Q: What does PET-OMat-S (machine-learned potential) give for Ga1 In1 P1 Sb1 (P3m1)?
A: The cell volume per atom is 28.4 Å³ per atom.

Task: estimate the MACE-MPA-0 (machine-learned potential) result for Al3 As1 P2 (P3m1).
Answer: cell volume per atom 21.5 Å³ per atom

Q: What does SevenNet-0 (machine-learned potential) give for Si1 Sn1 (Cm) (uniaxial [010] strain of -0.75%)?
A: The cell volume per atom is 27.1 Å³ per atom.

Q: What does PBE+D3(BJ) give for Bi1 Sb1 Te3 (Cm)?
A: The cell volume per atom is 31.8 Å³ per atom.

Task: estimate the MACE-MPA-0 (machine-learned potential) result for CoSb3 (Im-3).
Answer: cell volume per atom 23.8 Å³ per atom
Measurements on CoSb3 (Im-3) find a volume of 23.69 Å³/atom (diffraction).

Task: estimate the DFT (PBEsol) result for orthorhombic BaI₂ (Pnma).
Answer: cell volume per atom 40.5 Å³ per atom
When it is measured, the volume is 42.18 Å³/atom (diffraction).

Task: estimate the DFT (PBEsol) result for Al2 Ru1 (P4/mmm).
Answer: cell volume per atom 16.5 Å³ per atom

Task: estimate the MACE-MPA-0 (machine-learned potential) result for LaBi2O4Br (P4/mmm).
Answer: cell volume per atom 19.0 Å³ per atom

Q: What does DFT (PBEsol) give for O8 Si1 Sn6 (P6₃mc)?
A: The cell volume per atom is 17.9 Å³ per atom.
As measured, it has a volume of 18.77 Å³/atom (diffraction).

Q: What does MACE-MPA-0 (machine-learned potential) give for Ge1 O1 Sc1 Ta1 (P6̄m2)?
A: The cell volume per atom is 14.4 Å³ per atom.

Task: estimate the EAM (force field) result for Co5 Fe4 Pt1 (Cmmm) (uniaxial [001] strain of -1%).
Answer: cell volume per atom 11.5 Å³ per atom

Q: What does MACE-MPA-0 (machine-learned potential) give for Cd1 Cu1 S2 (P4̄m2) (under 4 GPa)?
A: The cell volume per atom is 20.4 Å³ per atom.

Q: What does DFT (PBE) give for SC16 GaAs (Pa3̄)?
A: The cell volume per atom is 21.9 Å³ per atom.
In experiments on GaAs (F-43m), the volume is 22.59 Å³/atom (diffraction).

Task: estimate the DFT (PBE) result for rammelsbergite (NiAs₂) (Pnnm) ((001) biaxial strain, ε = +1.6%).
Answer: cell volume per atom 17.0 Å³ per atom
Experimentally, unstrained NiAs2 (Pnnm) has a volume of 16.29 Å³/atom (diffraction).

Q: What does SevenNet-l3i5 (machine-learned potential) give for Ge1 Hf1 O6 Si1 (P2)?
A: The cell volume per atom is 18.3 Å³ per atom.

Task: estimate the DFT (PBE) result for CsNiCl3-type CsCdBr₃ (uniaxial [112̄0] strain of +1%).
Answer: cell volume per atom 37.5 Å³ per atom
Experimentally, unstrained CsCdBr3 (P63mc) has a volume of 34.87 Å³/atom (293 K, diffraction).